Simulation summary

Compound & Symmetry & System & Functional & Remark & Result & experimental value \\
\hline
KInSe$_{2}$ & I-42d & (001)-plane biaxial strain: -2% & HSE06@PBE & - & computed band gap 2.27 eV & KInSe2 (C2/c): optical gap 2.71 eV (at an unstated temperature, from a Tauc plot of absorption, on a film) \\
B$_{6}$AlSb$_{7}$ & Cm & - & LDA & - & computed minimum direct band gap 0.366 eV & - \\
SiGe & I-4m2 & - & Tersoff (force field) & - & G$_{VRH}$ 55.49 GPa; modulus of elasticity (Hill average) 137.1 GPa; C11 168.8 GPa; C12 31.77 GPa; C13 59.20 GPa; C33 138.4 GPa & - \\
W₃ReS₈ & P-6m2, #187 & at p = 0.5 GPa & PBE+D3(BJ) & - & atomic volume 17.1 A^3/atom & - \\
NbN & P6$_{3}$mc & - & PBEsol & - & atomic volume 12.8 A^3/atom & NbN (Fm-3m): volume 10.57 Å³/atom (diffraction) \\
BaSrZr$_{2}$O$_{6}$ & P4/mmm & - & PBEsol & doubtful & hole effective mass m$_{h}$* harmonically averaged over directions 1.244 m_e & - \\
Ga$_{2}$S$_{2}$Te & I4$_{1}$md & - & PET-MAD-S 1.6 (machine-learned potential) & - & atomic volume 25.9 A^3/atom & - \\
VPtTe$_{4}$ & P2/m & - & rVV10 & - & mean density of states in a window of roughly ±0.2 eV centred on E$_{F}$ 0.616 states/eV per atom; degree of spin polarisation around E$_{F}$ 47.40 %; max. atomic spin moment m$_{s}$ 1.593 Bohr magnetons & - \\
TiMoSi4 & F222 & - & WC & - & mean density of states in a window of roughly ±0.2 eV centred on E$_{F}$ 0.363 states/eV per atom & - \\
Pb$_{2}$CGe & P3m1 & - & MACE-MPA-0 (machine-learned potential) & without LO-TO splitting & highest optical phonon frequency at Γ 437 cm-1 & - \\
ScGeBi$_{3}$Te$_{7}$ & P3m1 & - & rev-vdW-DF2 & doubtful & electron effective mass m* 0.24 m_e & - \\
Sr$_{2}$NbRuO$_{6}$ & I4/m & - & SevenNet-l3i5 (machine-learned potential) & - & atomic volume 13.1 A^3/atom & - \\
TiNb$_{7}$ & P2/m & - & SevenNet-0 (machine-learned potential) & without LO-TO splitting & highest optical phonon frequency at Γ 154 cm-1 & - \\
ZrSe$_{2}$ & - & 2D sheet & PET-OMAD-S (machine-learned potential) & - & frequency of the lowest Γ-point optical mode (negative values denote imaginary frequencies) 110.9 cm-1 & - \\
AlCu & P-6m2 & -2% uniaxial strain along [1-100] & MACE-MPA-0 (machine-learned potential) & - & atomic volume 13.4 A^3/atom & unstrained AlCu (C2/m): volume 14.03 Å³/atom (diffraction) \\
skutterudite PrFe$_{4}$Sb$_{12}$ & - & - & PBE & - & a-axis length 9.185 Å & a = 9.129 Å (skutterudite) \\